Computed values

HSE06 predicts that HgSn6 (Cmcm) has a theoretical least direct gap of 0.39 eV.

r2SCAN predicts that chalcopyrite CdSiAs2 (I-42d) has a theoretical least direct gap of 1.07 eV. Experimentally, it has a band gap of 1.55 eV (chalcopyrite).

HSE06 predicts that ordered In0.25Ga0.75N (I-42m) has a theoretical least direct gap of 2.17 eV, a density of 6.42 g/cm³ and an energy above competing phases of 58 meV/atom. When In0.25Ga0.75N (alloy, P63mc) is measured, the band gap is 2.55 eV (film, 105 nm, 295 K, optical transmission).

r2SCAN0 predicts that GaSO3Cl2F (P-1) has a theoretical least direct gap of 7.40 eV, a density of 2.36 g/cm³ and an energy above competing phases of 19 meV/atom.

r2SCAN predicts that SiO2 (Ama2) has a theoretical least direct gap of 6.41 eV. Experiment gives SiO2 (P42/mnm) an optical gap of 8.75 eV (single crystal, 290 K, optical absorption threshold).

HSE06 predicts that NaGa3N3H (P3m1) has a theoretical least direct gap of 2.70 eV, a density of 4.90 g/cm³ and an energy above competing phases of 45 meV/atom.

HSE06 gives AsP (Pnma) a theoretical least direct gap of 0.61 eV. Experimentally, AsP (alloy, Cmce) has a band gap of 0.23 eV (FTIR absorption).

HSE06 gives YRu2Sb (Fm-3m) a theoretical least direct gap of 0.20 eV.

HSE06 predicts that MgZn2As2 (I41/acd) has a theoretical least direct gap of 1.36 eV.

HSE06 gives NaWO2N (C2/c) a theoretical least direct gap of 4.24 eV.

HSE06 predicts that AlGeP (P3m1) has a theoretical least direct gap of 1.78 eV.

HSE06 gives Mo2O5F2 (Cm) a theoretical least direct gap of 2.86 eV and a theoretical band gap with spin-orbit coupling of 1.58 eV.

HSE06 predicts that LiMg2InS4 (P2/m) has a theoretical least direct gap of 1.45 eV.

HSE06 gives chalcopyrite BeSnAs2 (I-42d) a theoretical least direct gap of 1.53 eV, a density of 5.22 g/cm³ and an energy above competing phases of -63 meV/atom.

HSE06 predicts that KIn3Se3 (Pnnm) has a theoretical least direct gap of 1.47 eV and a theoretical band gap with spin-orbit coupling of 1.42 eV.

HSE06 gives Sr3PbTe4 (R-3m) a theoretical least direct gap of 2.32 eV.